When LaTaN<sub>2</sub>O in Fmmm (+0.75% biaxial strain in the (001) plane) is calculated with PET-MAD-S 1.6+D3(BJ) (machine-learned potential), the cell volume per atom is 13.1 A^3/atom. We ran GGA-PBEsol on SnGe<sub>2</sub>O<sub>6</sub> in P-31m and found that its cell volume per atom is 10.2 A^3/atom. When MoP<sub>2</sub> in Cmc2<sub>1</sub> (-0.75% uniaxial strain along [100]) is calculated with HSE06, the cell volume per atom is 14.3 A^3/atom. We ran GGA-PBEsol on Ba<sub>2</sub>CoAl in R3m and found that its cell volume per atom is 33.6 A^3/atom. When Sr<sub>2</sub>MgBr<sub>6</sub> in C2/m is calculated with r²SCAN+D3(BJ), the cell volume per atom is 29.4 A^3/atom. We ran GGA-PBEsol on Rh<sub>3</sub>IrAl<sub>4</sub> in P4/mmm and found that its cell volume per atom is 13.2 A^3/atom. When Sc<sub>2</sub>BiSe in R3m is calculated with PET-MAD-S 1.6 (machine-learned potential), the cell volume per atom is 23.5 A^3/atom. When L12 ZrIr<sub>3</sub> is calculated with OFR2, the cell volume per atom is 15.3 A^3/atom. Experimentally, it has a volume of 15.33 Å³/atom (diffraction). When Cu<sub>2</sub>CdGeSe<sub>2</sub>Te<sub>2</sub> in Fmm2 is calculated with BEEF-vdW, the cell volume per atom is 27.4 A^3/atom. When Rb<sub>2</sub>MgCdF<sub>6</sub> in Fm-3m is calculated with TPSSh, the cell volume per atom is 15.5 A^3/atom. When Br in Cmce is calculated with HSE06+D3, the cell volume per atom is 35.6 A^3/atom. In the lab, it shows a volume of 31.89 Å³/atom (5 K, diffraction). When Zr<sub>2</sub>Te in P6<sub>3</sub>/mmc is calculated with HSE06, the cell volume per atom is 24.1 A^3/atom. We ran GFN1-xTB (tight binding) on AgCu<sub>8</sub> in P-31m (+0.5% uniaxial strain along [1-100]) and found that its cell volume per atom is 14.5 A^3/atom. We ran PET-OMAD-S (machine-learned potential) on Cu<sub>4</sub>AgAl<sub>5</sub> in P4/mmm (+1.2% uniaxial strain along [110]) and found that its cell volume per atom is 13.7 A^3/atom. When Sr<sub>2</sub>YScCu<sub>4</sub>Zn<sub>4</sub> in C2/m is calculated with GGA-PBEsol, the cell volume per atom is 19.9 A^3/atom. We ran MS0 on URuSb<sub>2</sub> in P4/nmm (remark: doubtful) and found that its cell volume per atom is 21.3 A^3/atom.